DFT results

According to LDA+U+SOC, KNdSe2 (R-3m, no. 166) (remark: not the ground state) has a magnetization M of 0.73 Bohr magnetons per atom. According to HSE06 hybrid DFT, Sc2Al3BN6 (R3, no. 146) (keeping the Ga2Al3BN6 lattice) has a theoretical Eg of 4.68 eV. According to rVV10, C8H6N2O2Te4 (P-1, no. 2) (biaxially strained by +1.5% in the (010) plane) has a cell volume per atom of 14.9 A^3/atom. At the AM05 level, Ta3NbRu3Co (Amm2) (+4.5% shear strain between [100] and [001]) (remark: doubtful: the average over energy may be far from the value at the Fermi level itself, and can even change the other way) shows an average DOS within approximately ±0.2 eV of the Fermi level of 0.885 states/eV per atom. At the HSEsol level, TiNiCu4Al2 (Pmmm) (-1% biaxial strain in the (010) plane) shows a theoretical Eg of 0.00 eV. According to PET-MAD-S 1.6 (machine-learned potential), CdScAlSe2Te2 (C2, no. 5) (remark: without LO-TO splitting) has a maximum zone-center phonon frequency (no LO-TO splitting) of 340 cm⁻¹. At the r2SCAN meta-GGA level, NiCO3 (R-3c) (-1% uniaxial strain along [1-100]) (remark: not the ground state) shows a cell volume per atom of 8.9 A^3/atom. In experiments on unstrained NiCO3 (R-3c), the volume is 8.98 Å³/atom (diffraction). At the r2SCAN meta-GGA level, V2O3 (C2/m, no. 12) shows a cell volume per atom of 9.6 A^3/atom. Measurements on V2O3 (R-3c) find a volume of 9.91 Å³/atom (diffraction). At the HSE12s level, In3S4 (C2/m, no. 12) shows a cell volume per atom of 23.0 A^3/atom. In experiments on In3S4 (Fd-3m), the volume is 22.02 Å³/atom (diffraction). At the r2SCAN meta-GGA level, Pd2Ni12CuAg (Cmmm) shows a calculated density of 9.687 g cm⁻³, an average nearest-neighbor distance of 2.453 Å, a cell parameter a of 6.961 Å, a lattice parameter b of 10.39 Å, a cell length c of 5.157 Å and an average Pd-site bond length (12 nearest neighbors) of 2.579 Å. According to GGA-PBEsol, RbKInSb (P-6m2) has a formation energy from the elements of -0.21 eV per atom. According to HSE06 hybrid DFT, Zr3InN2 (P63/mmc, no. 194) has a theoretical Eg of 0.00 eV. According to DFT-LDA, AuGeSb (F-43m, no. 216) has an average DOS within approximately ±0.2 eV of the Fermi level of 0.268 states/eV per atom and an avg. Fermi velocity vF of 7.881 10⁵ m/s. At the GGA-PBEsol level, Ag3CuRu2 (Amm2, no. 38) shows a magnetization M of 0.11 Bohr magnetons per atom. At the rVV10 level, C6H2F4O2 (P21/c, no. 14) (at 1 gigapascals) shows a cell volume per atom of 9.9 A^3/atom. According to HSE06 hybrid DFT, Ti2SiMoC4 (C2/m) has an average DOS within approximately ±0.2 eV of the Fermi level of 0.211 states/eV per atom.